Simulation summary

rhombohedral La16Bi15GaO48 (R3, rhombohedral) | HSE06 hybrid DFT | volume 16.9 Å^3/atom
T2-phase Ta5GeB2 | r2SCAN meta-GGA | volume 14.2 Å^3/atom
cubic TaOs (Pm-3m, cubic) | r2SCAN meta-GGA | volume 15.9 Å^3/atom
hexagonal Y4AlN3 (P6_3/mmc, hexagonal) | r2SCAN+rVV10 | volume 17.4 Å^3/atom
PbZrO3 (Amm2) | r2SCAN meta-GGA | volume 14.7 Å^3/atom [experiment: volume = 14.36 Å³/atom (diffraction)]
high-temperature clinopyroxene LiCrSi2O6 | HSE06 hybrid DFT | volume 10.2 Å^3/atom [experiment: volume = 10.15 Å³/atom (335 K, diffraction)]
La11Au12Bi16Sb (P-4) | DFT (PBEsol) | volume 26.9 Å^3/atom
orthorhombic Nd3SbO7 (Cmcm, orthorhombic) | r2SCAN meta-GGA | volume 14.4 Å^3/atom
rhombohedral TlBi2Se4 (R-3m, rhombohedral) | r2SCAN+rVV10 | volume 28.2 Å^3/atom
monoclinic RaNb2O6 (P2_1/c, monoclinic) | r2SCAN meta-GGA | volume 14.4 Å^3/atom
Ba5(BO3)3(CN) (C2221) | HSE06 hybrid DFT | volume 16.3 Å^3/atom
cubic Ti7ReCo16Ge8 (Fm-3m, cubic) | r2SCAN meta-GGA | volume 12.3 Å^3/atom
Ca2Zn(PO4)2 (P-1) | r2SCAN meta-GGA | volume 13.0 Å^3/atom
ZrZn16Ge15As8P24 (P1) | r2SCANh | volume 20.7 Å^3/atom
paraelectric BaAl2O4 | r2SCAN meta-GGA | volume 14.9 Å^3/atom [experiment: volume = 14.82 Å³/atom (diffraction)]
triclinic RbSb2Se4 (P-1, triclinic) | r2SCAN+rVV10 | volume 29.9 Å^3/atom
tetragonal Pd5AgSi (P4/mmm, tetragonal) | r2SCAN+rVV10 | volume 15.2 Å^3/atom
orthorhombic LaGaSe2 (Cmcm, orthorhombic) | HSE06+D3 | volume 26.3 Å^3/atom
orthorhombic CaAl2S4 (Imma, orthorhombic) | r2SCAN meta-GGA | volume 20.4 Å^3/atom
rhombohedral TlErTe2 (R-3m, rhombohedral) | r2SCAN+rVV10 | volume 33.4 Å^3/atom
orthorhombic ErCoC2 (Amm2, orthorhombic) | r2SCAN meta-GGA | volume 11.6 Å^3/atom
pseudowollastonite-type BaGeO3 (C2/c, monoclinic) | r2SCAN meta-GGA | volume 18.3 Å^3/atom
monoclinic NiPdGa (C2/m, monoclinic) | r2SCAN meta-GGA | volume 13.1 Å^3/atom
tetragonal Zr8C4O (P-4m2, tetragonal) | r2SCAN meta-GGA | volume 15.8 Å^3/atom